{"formula": "aluminium iodide (AlI3)", "case": "sheet, biaxial strain ε_∥ = +1%", "xc": "GGA-PBEsol", "calculated E_g (direct) [eV]": 2.522}
{"formula": "ScAl2BN4", "sg": "Pm", "xc": "PBE0", "calculated E_g (direct) [eV]": 5.078}
{"formula": "Sr2ZrSnO6", "sg": "I4/m", "xc": "PBEsol0", "calculated E_g (direct) [eV]": 6.237}
{"formula": "antimony sulfide (Sb2S3)", "case": "sheet", "xc": "BLYP", "calculated E_g (direct) [eV]": 1.157}
{"formula": "ZnO", "sg": "F-43m", "observed": "band gap = 3.27 eV (zinc blende)", "xc": "GW (G0W0 from PBE)", "calculated E_g (direct) [eV]": 1.673}
{"formula": "sodium niobium oxide (NaNbO3)", "sg": "R3m", "case": "ε_biax = +2.4% in the (11-20) plane", "observed": "unstrained NaNbO3 (Pbcm): smallest direct gap = 4.45 eV (295 K, spectroscopic ellipsometry)", "xc": "GGA-PBE", "calculated E_g (direct) [eV]": 3.310}
{"formula": "cubic hafnia", "sg": "Fm-3m", "observed": "HfO2 (monoclinic, P21/c): smallest direct gap = 5.61 eV (powder, 300 K, diffuse reflectance)", "xc": "GW (G0W0 from LDA)", "calculated E_g (direct) [eV]": 5.531}
{"formula": "ordered LiTa0.5Nb0.5O3", "sg": "R-3", "case": "+0.75% [0001] uniaxial strain", "xc": "GGA-PBEsol", "calculated E_g (direct) [eV]": 2.942}
{"formula": "ordered Zr0.25Ti0.75O2", "sg": "P1", "xc": "HSE", "calculated E_g (direct) [eV]": 4.182}
{"formula": "Sn3SiO8", "sg": "R-3", "case": "+2.4% biaxial strain in the (0001) plane, other dimensions held", "xc": "vdW-DF2", "calculated E_g (direct) [eV]": 0.796}
{"formula": "BaSrSb4O12", "sg": "P2/m", "case": "+0.75% uniaxial strain along [100]", "xc": "HSE06@PBE", "calculated E_g (direct) [eV]": 4.656}
{"formula": "Mg2ZnO3", "sg": "P-3m1", "xc": "HSE06@PBE", "calculated E_g (direct) [eV]": 4.806}
{"formula": "PbAl2ZrO6", "sg": "I-42m", "case": "at p = 15 GPa", "xc": "revTPSS", "calculated E_g (direct) [eV]": 2.623}
{"formula": "In2GaYN4", "sg": "Pm", "case": "+2% uniaxial strain along [001]", "xc": "LDA", "calculated E_g (direct) [eV]": 0.650}
{"formula": "CuAlAsCl", "sg": "R3m", "case": "+2.4% biaxial strain in the (0001) plane, other dimensions held", "xc": "HSE03", "calculated E_g (direct) [eV]": 2.137}
{"formula": "Rb2AgPO4", "sg": "P21/m", "xc": "revTPSS", "calculated E_g (direct) [eV]": 2.343}